Calculated properties

Task: estimate the r2SCAN result for orthorhombic intermetallic Ru6In5Sn [Cmmm, orthorhombic].
Answer: atomic volume 16.5 Å^3/atom

Task: estimate the r²SCAN+D3(BJ) result for triclinic C6H2Ga2Cl2O4 [P-1, triclinic] (-0.8% uniaxial strain parallel to [100]).
Answer: atomic volume 12.8 Å^3/atom

Q: What does PBEsol give for tetragonal CsMg4SbAs2 [P4/mmm, tetragonal]?
A: The atomic volume is 28.2 Å^3/atom.

Q: What does r²SCAN+rVV10 give for orthorhombic lithium trisilicate [Pbcm, orthorhombic] (+1.6% uniaxial strain parallel to [100])?
A: The atomic volume is 11.9 Å^3/atom.
In experiments on unstrained Li2Si3O7 (Pbcm), the volume is 11.95 Å³/atom (298 K, diffraction).

Task: estimate the LDA+U result for Cd3Zn3Se5Te [P3m1].
Answer: atomic volume 25.1 Å^3/atom

Task: estimate the SCAN+rVV10 result for hexagonal dinickel germanide [P-62m, hexagonal].
Answer: atomic volume 11.5 Å^3/atom

Task: estimate the SevenNet-l3i5 (machine-learned potential) result for orthorhombic aluminum arsenate [C2221, orthorhombic] ((001)-plane biaxial strain: -2%).
Answer: atomic volume 15.7 Å^3/atom
Measurements on unstrained AlAsO4 (P3121) find a volume of 13.61 Å³/atom (173 K, diffraction).

Task: estimate the EAM (force field) result for Ag [Fm-3m] (-0.75% biaxial strain in the (111) plane).
Answer: atomic volume 16.9 Å^3/atom
In the lab, unstrained Ag (Fm-3m) shows a volume of 16.87 Å³/atom (diffraction).

Q: What does r²SCAN+D3(BJ) give for C4H9PO4Te [Pc]?
A: The atomic volume is 11.8 Å^3/atom.

Q: What does PBEsol give for orthorhombic MoSTe [Imma, orthorhombic]?
A: The atomic volume is 19.7 Å^3/atom.

Task: estimate the PET-OMat-S (machine-learned potential) result for hcp vanadium.
Answer: atomic volume 13.9 Å^3/atom
Experiment gives V (Im-3m) a volume of 13.86 Å³/atom (diffraction).

Task: estimate the EAM (force field) result for AlCo3 [Pm-3m] (+3% biaxial strain in the (001) plane).
Answer: atomic volume 10.1 Å^3/atom

Q: What does rVV10 give for hexagonal scandium iodide [P63/m, hexagonal] (initial structure: P63/m)?
A: The atomic volume is 40.9 Å^3/atom.

Task: estimate the PET-OMat-S+D3(BJ) (machine-learned potential) result for triclinic ordered CuAlS0.5Se1.5 [P1, triclinic].
Answer: atomic volume 20.4 Å^3/atom

Q: What does MACE-MPA-0 (machine-learned potential) give for tetragonal ZnGaAlS4 (zinc gallium aluminum sulfide) [I-4, tetragonal] ((001)-plane biaxial strain: +2.4%)?
A: The atomic volume is 22.1 Å^3/atom.

Task: estimate the PET-OMat-S (machine-learned potential) result for Zr5S4 [I4/m] (at 5 GPa).
Answer: atomic volume 19.4 Å^3/atom

Task: estimate the CHGNet 0.3.0 (machine-learned potential) result for orthorhombic intermetallic Hf6Co4Cu5Au [Amm2, orthorhombic] (-2.4% uniaxial strain parallel to [001]).
Answer: atomic volume 15.8 Å^3/atom

Q: What does r2SCAN give for hexagonal zinc oxide [P63mc, hexagonal]?
A: The atomic volume is 11.8 Å^3/atom.

Task: estimate the HSE06 result for tetragonal ordered CaHf0.5Ti0.5O3 [I4/m, tetragonal] (+2.4% uniaxial strain parallel to [100]).
Answer: atomic volume 12.1 Å^3/atom

Task: estimate the PET-OMAD-S (machine-learned potential) result for orthorhombic SrLaNaSTe2 [Cmcm, orthorhombic].
Answer: atomic volume 29.9 Å^3/atom

Q: What does GFN1-xTB (tight binding) give for orthorhombic ordered AlP0.875As0.125 [Fmm2, orthorhombic]?
A: The atomic volume is 21.5 Å^3/atom.

Q: What does PET-OMat-S (machine-learned potential) give for cubic intermetallic Ru2NiAl [Fm-3m, cubic] ((001)-plane biaxial strain: -0.5%)?
A: The atomic volume is 13.0 Å^3/atom.

Task: estimate the r²SCAN+D3(BJ)-ATM result for tetragonal intermetallic TaRuW2Mo2 [I4/mmm, tetragonal].
Answer: atomic volume 15.7 Å^3/atom

Task: estimate the SevenNet-0 (machine-learned potential) result for Sc2Pd6B [Fm-3m].
Answer: atomic volume 15.3 Å^3/atom